Calculated properties

With r2SCAN, we obtain for tetragonal WFr2OCl5(1 0 0) surface in #107 (thickness t = 10.7 Å) an average DOS within approximately ±0.2 eV of the Fermi level of 0.545 states/eV per atom.
With HSE06, we obtain for a neutral Ru-site vacancy in tetragonal NiRu2Y3 in #123 (24-atom supercell, elemental reference states) (remark: doubtful: it includes the strain energy of another functional's geometry) an energy of formation of 0.96 eV.
With r2SCAN+rVV10, we obtain for cubic AlNi2Ti(1 1 0) surface in #225 (thickness t = 4.1 Å) a work function φ of 4.40 eV.
Calculations on substitutional Fe on the Ru site in tetragonal AlRu4TaTi2 in #123 (1 out of 16) with PET-OMat-S (machine-learned potential) yield a substitutional energy of 0.69 eV.
Calculations on a neutral In vacancy in Ni4CuIn in F-43m (24-atom cell) with PBEsol (remark: not the ground state; doubtful) yield an average DOS within approximately ±0.4 eV of the Fermi level of 1.060 states/eV per atom.
Calculations on substitutional Zn on the Ni site in cubic Ni4PtMo in #216 (1 out of 16) with SG4 yield an average DOS within approximately ±0.4 eV of the Fermi level of 0.998 states/eV per atom.
Calculations on hexagonal NiPtCo4(11-20) surface in #191 (thickness t = 8.0 Å) with HSE06 (remark: doubtful: the cells may be in different spin or electronic states, so their differences needn't come from the stated change) yield a net spin moment of 1.58 Bohr magnetons per atom.
Calculations on cubic AlSr3O in #221 with HSE06 yield a volume of 27.7 Å³/atom.
With optB88-vdW, we obtain for neutral H at an interstitial site in AlB2-type niobium diboride in #191 (supercell of 24 atoms) an average DOS within approximately ±0.4 eV of the Fermi level of 0.331 states/eV per atom.
With HISS, we obtain for orthorhombic VTi2Si3(0 1 0) surface in #38 (thickness t = 7.5 Å) (remark: doubtful: it includes the strain energy of another functional's geometry) a surface formation energy of 2.35 J/m^2.
With r2SCAN, we obtain for trigonal Ni2PdCo3(11-20) surface in #156 (thickness t = 6.3 Å) a net spin moment of 1.28 Bohr magnetons per atom.
With r2SCAN+D3(BJ), we obtain for substitutional F on the N site (6-fold site) in hexagonal ditungsten trinitride (4.17% F-doped) an a-axis length of 2.898 Å, a c of 15.53 Å, an avg. dopant–NN distance (6 neighbors) of 2.320 Å and a relative change in mean atomic volume of 1.382 %.
With optB88-vdW, we obtain for substitutional Fe on the Co site in tetragonal Al5CoNb in #123 (1 out of 4) an average DOS within approximately ±0.4 eV of the Fermi level of 0.493 states/eV per atom.
Calculations on monoclinic RuSeTe(0 1 0) surface in #14 (thickness t = 12.3 Å) with LAK yield an electron affinity of 4.40 eV.
Calculations on Mg substituting for Au in Ra2AuInO4 in P4/mmm (1 in 4) with RS-DDH (remark: doubtful: the moment doesn't fit the electron count, so bands are partly filled on this k-mesh) yield a calculated largest gap near EF of 1.615 eV, a calculated E_LUMO − E_HOMO of 0.000 eV, a total spin magnetic moment of the cell of 0.750 μ_B and a maximum local spin moment of 0.043 μ_B.
With HSE06, we obtain for tetragonal CuYP(1 1 0) surface in #109 (thickness t = 5.5 Å) an ionization potential (IP) of 3.50 eV.
Calculations on tetragonal Pd4WV(1 1 0) surface in #123 (thickness t = 7.7 Å) with LDA yield a work function φ of 4.79 eV.
Calculations on I substituting for S (site 3 of 5) in a sheet of Mo3S5Te (1 in 15) with r2SCAN+D3(BJ) (remark: doubtful) yield an electron affinity of 4.10 eV.
Calculations on B20 ruthenium monosilicide with TM yield a calculated largest gap near EF of 0.280 eV and a calculated E_LUMO − E_HOMO of 0.280 eV. In experiments on RuSi (P213), the band gap is 0.31 eV (activated resistivity).
Calculations on substitutional Zn on the Cu site in tetragonal CuAgMg in #129 (1 out of 8) with PBEsol yield an average DOS within approximately ±0.4 eV of the Fermi level of 0.282 states/eV per atom.
With rSCAN, we obtain for monoclinic IrMnCaO4 in #10 a net spin moment of 0.57 Bohr magnetons per atom.
Calculations on substitutional Sn on the Al site in tetragonal AlPd3 in #140 (1 out of 8) with HSE06 yield an average DOS within approximately ±0.4 eV of the Fermi level of 0.322 states/eV per atom.
With r2SCAN+D3(BJ)-ATM, we obtain for neutral H at an interstitial site in cubic AgLuFr2Br6 in #225 (supercell of 30 atoms) a calculated largest gap near EF of 2.901 eV and a calculated E_LUMO − E_HOMO of 2.901 eV.
With r2SCAN, we obtain for tetragonal Al5Ni4Nb(1 1 0) surface in #123 (thickness t = 8.1 Å) an average DOS within approximately ±0.2 eV of the Fermi level of 0.565 states/eV per atom.